{"compound": "thortveitite-type In2Ge2O7", "space_group": "#12", "method": "DFT-PBEsol", "remark": "without LO-TO splitting", "highest Γ-point phonon frequency [cm-1]": 979}
{"compound": "Zn3MgO4", "space_group": "#38", "system": "uniaxial ε_[010] = -3.6%, ε⊥ = 0", "method": "DFT-PBEsol", "remark": "doubtful", "average ε∞": 4.475, "static refractive index n(0) averaged over directions": 2.115}
{"compound": "CdCl2", "system": "free-standing 2D crystal", "method": "DFT-HSE06", "calculated minimum vertical band gap [eV]": 5.049}
{"compound": "CoPtSi2", "space_group": "P21", "system": "-3% biaxial strain in the (001) plane", "method": "MACE-MPA-0 (machine-learned potential)", "volume [A^3/atom]": 12.7}
{"compound": "Al4Pd4ZrSr", "space_group": "#99", "system": "cell parameters taken from SrZrPd4Ga4", "method": "DFT-PBE", "DOS within ~0.2 eV of EF [states/eV per atom]": 0.666}
{"compound": "AlScY2N4", "space_group": "#166", "method": "MACE-MPA-0 (machine-learned potential)", "K0 [GPa]": 186}
{"compound": "Re2W2S4TeSe3", "space_group": "#6", "system": "P = 1.5 GPa", "method": "PBE+D3(BJ)", "volume [A^3/atom]": 18.5}
{"compound": "SnHfO4", "space_group": "Cmmm", "method": "DFT (LDA)", "lowest ω_opt(Γ) (< 0 if imaginary) [cm-1]": 117.7}
{"compound": "PbGe9", "space_group": "#160", "method": "DFT-PBE", "calculated band gap Eg [eV]": 0.00}
{"compound": "HfTa3C4", "space_group": "Pm-3m", "method": "MACE-MPA-0 (machine-learned potential)", "shear modulus (VRH average) [GPa]": 229.3, "E_Hill [GPa]": 565.8, "C11 [GPa]": 719.4, "C12 [GPa]": 171.6, "C44 [GPa]": 203.6, "Voigt-Reuss-Hill Poisson ratio ν_VRH": 0.234}
{"compound": "Li3Sn2Bi2", "space_group": "C2/m", "method": "vdW-DF", "volume [A^3/atom]": 27.1}
{"compound": "Cu2FCl", "space_group": "#123", "method": "MS2", "calculated band gap Eg [eV]": 0.00}
{"compound": "monoclinic Cd3TeO6", "system": "(010) plane strained biaxially by +1.5%", "method": "PET-MAD-S 1.6 (machine-learned potential)", "volume [A^3/atom]": 12.8}
{"compound": "ZrMo2O8", "system": "sheet", "method": "revPBE", "conduction band minimum below the vacuum level [eV]": 5.47}
{"compound": "ZnCdSe2", "space_group": "#186", "system": "(0001) plane strained biaxially by +1.5%", "method": "DFT-PBEsol", "remark": "without LO-TO splitting", "highest Γ-point phonon frequency [cm-1]": 228}
{"compound": "cubic TiSrO3", "space_group": "#221", "system": "P = 7.5 GPa", "method": "DFT-PBEsol", "electron effective mass m* [m₀]": 0.51, "observed": "TiSrO3 (Pm-3m): electron mass 1.8 mₑ (roughly, a density-of-states mass, at light doping, below 9 K, from the electronic specific heat, on Nb-doped single crystals)"}
{"compound": "In8Te3Se3S2", "space_group": "#6", "method": "PET-MAD-S 1.6+D3(BJ) (machine-learned potential)", "K0 [GPa]": 28}
{"compound": "SnO2", "system": "free-standing 2D crystal", "method": "DFT-PBE", "mean 2D Young's modulus [N/m]": 119.3}
{"compound": "Na2PtC2", "space_group": "P-3m1", "method": "DFT-PBE", "electron effective mass m* [m₀]": 0.14}
{"compound": "B2 RuTa", "method": "MACE-MPA-0 (machine-learned potential)", "remark": "doubtful: the cell is unstable against strain in DFT", "C11 [GPa]": 131.6, "C12 [GPa]": 232.3, "C44 [GPa]": 42.64}
{"compound": "CdI2-type MgCl2", "system": "ε_biax = +1.5% in the (0001) plane, all other strains zero", "method": "DFT-r2SCAN", "electron effective mass m* [m₀]": 0.38}
{"compound": "Ga2BaH2", "space_group": "#164", "system": "uniaxial ε_[0001] = +3%, ε⊥ = 0", "method": "vdW-DF-cx", "DOS within ~0.2 eV of EF [states/eV per atom]": 0.056, "strain energy per atom [meV/atom]": 3.067, "σ (uniaxial, tension positive) [GPa]": 1.790}
{"compound": "Ga2Al2As3Bi", "space_group": "#6", "method": "DFT-PBE", "volume [A^3/atom]": 25.9}
{"compound": "MoWSe4", "space_group": "#59", "system": "uniaxial strain ε = +1% along [010]", "method": "MACE-MPA-0+D3(BJ) (machine-learned potential)", "remark": "without LO-TO splitting", "highest Γ-point phonon frequency [cm-1]": 321}
{"compound": "InAg", "space_group": "#187", "method": "RPBE", "remark": "without LO-TO splitting", "highest Γ-point phonon frequency [cm-1]": 138}
{"compound": "InScN2", "space_group": "#166", "system": "(0001) plane strained biaxially by +2.4%", "method": "DFT-HSE06", "calculated minimum vertical band gap [eV]": 3.303}
{"compound": "CuNiIr", "space_group": "#156", "method": "DFT-r2SCAN", "remark": "doubtful: it includes the strain energy of another functional's geometry", "ΔEf [eV atom⁻¹]": 0.07}
{"compound": "TaTi2HfSi8", "space_group": "#6", "method": "DFT-r2SCAN", "volume [A^3/atom]": 14.8}
{"compound": "Mo6SiAs", "space_group": "Pm-3", "method": "DFT-PBE", "volume [A^3/atom]": 15.0}
{"compound": "AlB3Sb4", "space_group": "P-43m", "system": "+4.5% shear strain between [001] and [110]", "method": "DFT-PBEsol", "remark": "doubtful: it includes the strain energy of another functional's geometry", "strain energy per atom [meV/atom]": 8.175}
{"compound": "Ge3Si3N8", "space_group": "#6", "system": "(001) plane strained biaxially by -3%", "method": "PBE+D3(BJ)", "remark": "doubtful", "directional harmonic mean hole mass ⟨1/mh*⟩⁻¹ [m₀]": 5.091}
{"compound": "MoW2S3Se3", "system": "free-standing 2D crystal, +1% in-plane biaxial strain", "method": "DFT-PBEsol", "directional harmonic mean hole mass ⟨1/mh*⟩⁻¹ [m₀]": 2.037}